First-principles data

compound, symmetry, system, functional, remark, result, experiment
In3GaAs4, Amm2, at 6 GPa, DFT-PBE, -, calculated band gap 0.0 eV, "In3GaAs4 (alloy, F-43m) at ambient pressure: band gap = 0.57 eV (13 K, photoluminescence)"
tetragonal Ba2SrTi3O9, "P4mm, #99", biaxially strained by +0.5% in the (100) plane, DFT-PBE, -, mean electron mass 0.64 m_e, -
tetragonal AgHf2Sb3, "P-4m2, #115", -, DFT-PBEsol, -, volume 22 Å³/atom, -
tetragonal MgPb, "P4/mmm, #123", biaxially strained by +2.4% in the (001) plane, DFT-PBE, -, lowest optical phonon at the zone centre (negative if imaginary) 135.7 cm⁻¹, -
TiZrS4, P3m1, -1.5% uniaxial strain along [11-20], GW (G₀W₀@PBE), -, calculated smallest direct gap 1.433 eV, -
PbC3, P-4m2, on the lattice of GeC3, rev-vdW-DF2, -, bulk modulus 436 GPa, -
YInN2, P3m1, -, DFT-PBEsol, -, lowest optical phonon at the zone centre (negative if imaginary) 102.4 cm⁻¹, -
rhombohedral Li2BiNbO6, "R3, #146", +1.5% uniaxial deformation along [0001], GLLB-SC, doubtful, hole mass (harmonic mean over directions) 2.708 m_e, -
rock-salt PbSe, -, -, DFT-r2SCAN, -, melting point 1293 K, melting point = 1065 °C (clausthalite)
orthorhombic ordered Sn0.5Si0.5O2, "C2221, #20", "+2.4% strain along [100], no Poisson relaxation", DFT-r2SCAN, -, calculated smallest direct gap 3.518 eV, -
hexagonal GeO2, -, -, MACE-MPA-0+D3(BJ) (machine-learned potential), -, volume 14 Å³/atom, volume = 13.53 Å³/atom (diffraction)
Cu2O, Pn-3m, -, optB88-vdW, -, calculated smallest direct gap 0.502 eV, band gap = 2.2 eV (direct)